Computed values

formula; symmetry; functional; mean atomic volume [Å3/atom]; experimental value
FeKO2; Pna21; r2SCAN+U; 16.1; FeKO2 (Pbca): volume = 15.55 Å³/atom (diffraction)
TiIrSiO6; P42nm; r2SCAN+U; 9.6; -
Ag2RhSe5Si; I4/mmm; r2SCAN+rVV10; 24.2; -
La2O5W; Cm; DFT-r2SCAN; 15.8; -
CGaNb3; Cmcm; DFT-r2SCAN; 14.9; -
Mg3ScSi8W6; P1; DFT-r2SCAN; 15.4; -
WFe2P; I-42m; DFT-r2SCAN; 12.7; -
HfO6ReSr2; Fm-3m; DFT-r2SCAN; 13.3; -
AgInTe4Zr; Pm; r2SCAN+rVV10; 32.1; -
Co5F36RbTi5; P-1; r2SCAN+U; 19.7; -
BaCu3O4; P4/mmm; r2SCAN+U; 15.0; BaCu3O4 (Cmmm): volume = 14.80 Å³/atom (diffraction)
Be3NiO; P-4m2; DFT-r2SCAN; 7.9; -